Benchmark for NH4WCl6 (C2/c)

Volume: calculated: r2SCAN+U+rVV10 17.42 Å³/atom | lab: 17.64 Å³/atom (diffraction)